DFT results

## TiNb2N in P4/nmm, with the lattice vectors of HfNb2N
HSE12s results
remark: without LO-TO splitting
top optical phonon: 640 cm⁻¹

## SO2 in P4_2/mbc
r2SCAN+D3(BJ) results
remark: without LO-TO splitting
top optical phonon: 1260 cm⁻¹
experiment: SO2 (Aea2): highest zone-centre phonon = 1322 cm⁻¹ (infrared absorption)

## GeSeSO8 in Cm
r2SCAN+rVV10 results
mean electron mass: 0.67 electron masses

## ordered AlP0.6Sb0.4 in R3m, (10-10) plane strained biaxially by -1.5%
DFT-r2SCAN results
lowest optical phonon at the zone centre (negative if imaginary): 42.05 cm⁻¹

## ScRhCuAu in Pmmm
r2SCAN+SOC results
volume: 15 Å³ per atom

## Y2Fe2Ga in Immm
DFT-r2SCAN results
net moment: 0.7 μB per atom

## SnSiGe2 in R3m, at 2 GPa
DFT-r2SCAN results
lattice constant a: 4.082 Å
lattice constant c: 20.11 Å
density: 5.013 g/cm³
mean distance to the nearest neighbour: 2.439 Å
shortest distance from Sn to its first shell of neighbours: 2.555 Å
longest distance from Sn to its first shell of neighbours: 2.626 Å

## CsLi2P in R-3m
PBEsol+D3(BJ) results
elastic constant C13: 1.16 GPa
elastic constant C33: 51.43 GPa
elastic constant C44: 7.86 GPa
Poisson's ratio (Hill average): 0.205

## double perovskite NaLa2TaO6, uniaxial strain ∥ [100]: +3%, transverse dimensions constant
DFT-r2SCAN results
mean distance to the nearest neighbour: 2.117 Å
shortest distance from La to its first shell of neighbours: 2.400 Å
longest distance from La to its first shell of neighbours: 2.854 Å

## Sc2HfZn in P4/mmm
PET-MAD-S 1.6 (machine-learned potential) results
energy of formation: -0.2 eV per atom

## AlB3SbAs3 in Pm
DFT-PBEsol results
remark: without LO-TO splitting
top optical phonon: 651 cm⁻¹

## Ta3Nb2CN4 in P-6m2
r2SCAN-L results
density of states within about 0.2 eV of the Fermi level: 0.300 states/eV per atom